Calculations on AgMgGaTe₃ [C222₁, orthorhombic] with r2SCAN+rVV10 yield a volume of 31.2 Å^3/atom.
With r²SCAN, we obtain for Pt₅P₂ [C2/c, monoclinic] a volume of 15.5 Å^3/atom.
Calculations on Ba₁₅Cu₈MnO₂₄ [P1, triclinic] with r2SCAN+U yield a volume of 16.9 Å^3/atom.
With r²SCAN, we obtain for Ti2Co3Pt3 [Pmmm] a volume of 13.4 Å^3/atom.
Calculations on CaZrMn₄Si₄ [P4/mmm, tetragonal] with r²SCAN yield a volume of 15.3 Å^3/atom.
Experimentally, LuBi2O4Cl (P4/mmm) has a volume of 16.18 Å³/atom (diffraction). With r2SCAN+D4, we obtain for LuBi₂O₄Cl [P4/mmm, tetragonal] a volume of 16.2 Å^3/atom.
With r²SCAN, we obtain for Co₃Sn₂ [R3̄m, rhombohedral] a volume of 15.8 Å^3/atom.
With r²SCAN, we obtain for Sr₃Rh₂O₇ [Pbcn, orthorhombic] a volume of 13.1 Å^3/atom.
Calculations on Ti₄InC₂ [Cmcm, orthorhombic] with r²SCAN yield a volume of 13.9 Å^3/atom.
Calculations on orthorhombic ErVO₃ with HSE06 yield a volume of 11.0 Å^3/atom.
Calculations on Ca2RhZn [P21/m] with r²SCAN yield a volume of 23.9 Å^3/atom.
Calculations on TbAgGa2 [Pnma] with r2SCAN+rVV10 yield a volume of 18.9 Å^3/atom.